DFT results

At the r2SCAN+rVV10 level, Ac2TcO4 (I4/mmm) shows a largest atom-resolved magnetic moment of 1.54 μ_B and a net magnetization of 0.00 T.
According to r²SCAN, Mg2Ni4GaSn (P4/mmm) has a density of 7.30 g/cc, an E_coh of 3.77 eV/atom and a density of states at the Fermi energy of 0.52 per eV per atom.
At the r²SCAN level, RbMgI2Br (P4/mbm) shows an E_form of -1.52 eV/atom.
At the r2SCAN+rVV10 level, Cs2CoMnF6 (Fm-3m) shows an atomic volume of 15.3 Å3/atom.
Measurements on Cs2ZrBr6 (Fm-3m) find an optical gap of 3.76 eV (nanostructure, UV-visible absorption onset). At the HSE06 level, vacancy-ordered double perovskite Cs2ZrBr6 (Fm-3m) shows a theoretical bandgap energy of 3.84 eV.
At the r2SCANh level, LuTaO4 (P21/m) shows a theoretical bandgap energy of 4.13 eV.
At the r²SCAN level, YNiPt2 (R-3m) shows a magnetization M of 0.14 μB/atom.
At the r²SCAN level, Co3RuSb8 (P2/m) shows a magnetization M of 0.00 μB/atom.
At the PBE level, Ta5Si2B (Ima2) shows an E_form of -0.65 eV/atom.
At the r2SCAN+rVV10 level, CsCaMgCl5 (C2/c) shows a density of 2.46 g/cc, an energy above the lowest-energy combination of other phases of 73 meV atom⁻¹ and an E_coh of 3.87 eV/atom.
According to PBE, Na2GeTeO6 (P-31c) has an E_form of -1.50 eV/atom.
According to r2SCANh, AgCuS (Pbcm) has a magnetization M of 0.00 μB/atom.
At the RPBE against the same mixture level, BiZnO2Cl (P4mm) (compare: mixture) shows a RPBE energy relative to the mixture of competing phases of 7 meV atom⁻¹.
At the r2SCAN+rVV10 level, MoReO4Cl2 (P21/m) shows a density of 4.13 g/cc, an energy above the lowest-energy combination of other phases of 65 meV atom⁻¹ and an E_coh of 5.11 eV/atom.
According to r²SCAN, MnGa4P5 (I-4) has an E_form of -0.43 eV/atom.
At the r²SCAN level, V2W3C5 (P-6m2) shows a bulk modulus B0 of 354 GPa.